First-principles data

Calculations on RuCo2Si3 [P4/mmm] with PET-OMAD-S (machine-learned potential) yield a bulk modulus of 237 GPa. Calculations on Ga5Al2As4Sb3 [R3m] with HISS yield a calculated band gap of 0.63 eV. With r²SCAN+D3(BJ), we obtain for BiIn₂SbTe₆ [Pm] (-1.5% biaxial strain in the (001) plane) a lattice constant a of 7.324 Å, a lattice constant b of 4.236 Å, a lattice constant c of 10.67 Å, a density of 6.837 g/cm³, a mean distance to the nearest neighbour of 2.951 Å and a shortest distance from In to its first shell of neighbours of 2.859 Å. With optPBE-vdW, we obtain for paramontroseite VO2 [Pnma] (+1% biaxial strain in the (001) plane) a density of states within about 0.4 eV of the Fermi level of 0.558 states/eV per atom, a spin polarisation near the Fermi level of 92.95 %, a largest spin moment on one atom of 1.043 μB, an energy relative to the unstrained cell of 1.165 meV/atom and a mean in-plane stress, positive in tension of 2.023 GPa. Calculations on BaCoO₂ [Cmcm] with GGA-PBEsol yield a calculated band gap of 0.00 eV. With LDA, we obtain for Au₆Ga₃Nb₂Ta [Cmmm] (remark: doubtful: it includes the strain energy of another functional's geometry) an energy of formation of -0.13 eV/atom. Calculations on AgKO₂ [Cmcm] with LDA yield a volume of 17.1 Å³/atom. With MACE-MPA-0 (machine-learned potential), we obtain for Au₂In₃Ir [P4/mmm] (remark: doubtful: it relaxed to a cell whose proportions differ from the given one's by over 8%) an elastic constant C11 of 87.46 GPa, an elastic constant C12 of 94.62 GPa, an elastic constant C13 of 90.31 GPa, an elastic constant C33 of 108.9 GPa and an elastic constant C44 of -1.05 GPa. Calculations on InGa2Al2As5 [I-4m2] (+3% uniaxial strain along [110]) with HSE yield a calculated smallest direct gap of 1.268 eV, an energy relative to the unstrained cell of 5.273 meV/atom and a uniaxial stress, positive in tension of 2.414 GPa. Calculations on Hf₃MoN [Pm-3m] with rSCAN yield a density of states within about 0.2 eV of the Fermi level of 0.488 states/eV per atom. With r²SCAN, we obtain for AgF₆Te [Fm-3m] a density of states within about 0.2 eV of the Fermi level of 0.175 states/eV per atom. Calculations on Lu4N2TeSSe [Cm] with r²SCAN yield an energy of formation of -1.97 eV/atom. Calculations on Al₄As₅Sc [I-4] with AM05 yield a mean electron mass of 0.61 m_e. Calculations on Na3LiB2F10 [C2/m] with r²SCAN yield an energy of formation of -3.10 eV/atom. Calculations on AsNb [P-6m2] with HSE12 yield a calculated band gap of 0.00 eV. In experiments on AsNb (I41md), the band gap is 0 eV (a metal, no gap). Calculations on ZrTi3Ge2 [I4mm] with LDA yield a calculated band gap of 0.00 eV. With GGA-PBEsol, we obtain for HfZrVNi [P4mm] a density of states within about 0.4 eV of the Fermi level of 1.161 states/eV per atom, a spin polarisation near the Fermi level of -0.72 % and a largest spin moment on one atom of 0.183 μB. With PET-OMat-S (machine-learned potential), we obtain for Ba₂Sb [Fm-3m] (remark: without LO-TO splitting) a top optical phonon of 99 cm-1. With PET-OMat-S (machine-learned potential), we obtain for BaIn₂Mg₆ [P4/mmm] an elastic constant C44 of 26.61 GPa, a Poisson's ratio (Hill average) of 0.257, a longitudinal speed of sound in a polycrystal of 4.036 km/s, a transverse speed of sound in a polycrystal of 2.310 km/s and an elastic Debye temperature of 254.6 K. With HSE, we obtain for AgInSTe [Cc] a lattice constant a of 8.791 Å, a lattice constant b of 8.810 Å, a lattice constant c of 7.359 Å, a density of 5.447 g/cm³, a mean distance to the nearest neighbour of 2.588 Å and a β of the conventional cell of 125.1 °. With r²SCAN, we obtain for t-HfO₂ (at 5 GPa) a lattice constant a of 3.540 Å, a lattice constant c of 5.114 Å, a density of 10.91 g/cm³, a mean distance to the nearest neighbour of 2.049 Å, a shortest distance from Hf to its first shell of neighbours of 2.049 Å and a longest distance from Hf to its first shell of neighbours of 2.049 Å. Experiment gives HfO2 (phase not stated) at ambient pressure a density of 10.2 g/cm³. With GW (G0W0@HSE06), we obtain for BeSe₂Te₃Zn₄ [Cm] (at 3 GPa) a calculated smallest direct gap of 2.892 eV. Calculations on Ge₂O₇Y₂ [C2/m] with CHGNet 0.3.0+D3(BJ) (machine-learned potential) yield a lowest optical phonon at the zone centre (negative if imaginary) of 30.47 cm⁻¹. With HSE, we obtain for open-framework Si (Si24) (+1.12% shear strain between [010] and [001]) a calculated smallest direct gap of 1.092 eV, an energy relative to the unstrained cell of 0.326 meV/atom and a shear stress of 0.431 GPa. When unstrained Si (Cmcm) is measured, the smallest direct gap is 1.51 eV (single crystal, optical absorption).